TaW2N3 (P-6m2) was studied in PET-MAD-S 1.6 (machine-learned potential), where its average volume per atom equals 10.3 Å³ per atom.
TiZrMo2N4 (P4mm, #99) was studied in SevenNet-l3i5 (machine-learned potential), where its average volume per atom equals 10.6 Å³ per atom.
Within DFT-LDA, Mo2TaNb (Cmmm, #65) is found to have an average volume per atom of 15.9 Å³ per atom.
AlTi (P-3m1, #164) was studied in DFT (PBEsol), where its average volume per atom equals 16.4 Å³ per atom.
MoAg (P4/nmm, #129) was studied in DFT-LDA, where its average volume per atom equals 15.7 Å³ per atom.
PtZrGe (F-43m, #216) (uniaxial strain ∥ [110]: -2%) was studied in SevenNet-l3i5 (machine-learned potential), where its average volume per atom equals 19.9 Å³ per atom. Experiment gives unstrained PtZrGe (Pnma) a volume of 16.91 Å³/atom (295 K, diffraction).
Al3P2Sb (P3m1, #156) was studied in DFT (PBE), where its average volume per atom equals 23.9 Å³ per atom.
hexagonal Li3P (P63/mmc, #194) was studied in DFT (PBEsol), where its average volume per atom equals 14.3 Å³ per atom. Measurements on Li3P (P63/mmc) find a volume of 14.63 Å³/atom (167 K, diffraction).
Within DFT (PBEsol), Be3HgS4 (P-43m) is found to have an average volume per atom of 16.7 Å³ per atom.
Within EAM (force field), D022 Al3Ta (at 3 GPa) is found to have an average volume per atom of 16.4 Å³ per atom. In the lab, Al3Ta (I4/mmm) at ambient pressure shows a volume of 15.75 Å³/atom (293 K, diffraction).
GaSc3N4 (I4/mmm, #139) was studied in DFT (PBEsol), where its average volume per atom equals 10.8 Å³ per atom.
Within DFT (PBE), zinc-blende ZnSe (F-43m, #216) (under biaxial strain of +1% in the (001) plane) is found to have an average volume per atom of 23.8 Å³ per atom. In the lab, unstrained ZnSe (F-43m) shows a volume of 22.76 Å³/atom (diffraction).